When Tl4WO5 (I4) is calculated with r2SCAN+U, the volume is 18.2 Å³ per atom. We ran DFT-r2SCAN on Mo1 N18 Ta35 (Cm) and found that its volume is 13.2 Å³ per atom. When Lu2HfSnS6 (Fdd2) is calculated with r2SCAN+rVV10, the volume is 24.0 Å³ per atom. When Ir1 La8 Nb7 O48 Ti7 W1 (P1) is calculated with r2SCANh, the volume is 12.6 Å³ per atom. We ran r2SCAN+rVV10 on Bi19Sb5Se36 (Pm) (no spin) and found that its volume is 29.2 Å³ per atom. When LiHCO3 (P-1) is calculated with r2SCAN+rVV10, the volume is 9.5 Å³ per atom. When Na4 S4 Sn1 (P-421c) is calculated with r2SCAN+rVV10, the volume is 23.2 Å³ per atom. We ran DFT-r2SCAN on Ge3 O14 Pd1 Sc4 (R-3m) and found that its volume is 10.2 Å³ per atom. We ran DFT-r2SCAN on C2 Nb1 Th1 (R-3m) and found that its volume is 14.6 Å³ per atom. When Nb1 O6 Ru2 (P-421m) is calculated with DFT-r2SCAN, the volume is 11.0 Å³ per atom. We ran DFT-r2SCAN on D019 WIr3 (P63/mmc) and found that its volume is 14.4 Å³ per atom. Experiment gives it a volume of 14.35 Å³/atom (diffraction). We ran DFT-r2SCAN on CaLaAg3 (Cmcm) and found that its volume is 25.7 Å³ per atom. We ran DFT-r2SCAN on Pt1 Sn1 Zn1 (F-43m) and found that its volume is 19.5 Å³ per atom. When CaAlSiN3 (Cc) is calculated with DFT-HSE06, the volume is 11.7 Å³ per atom. When O12 Pt1 Ru3 Zn2 (Cmmm) is calculated with DFT-r2SCAN, the volume is 10.7 Å³ per atom. When Er6PtBr10 (P-1) is calculated with r2SCAN+rVV10, the volume is 30.1 Å³ per atom.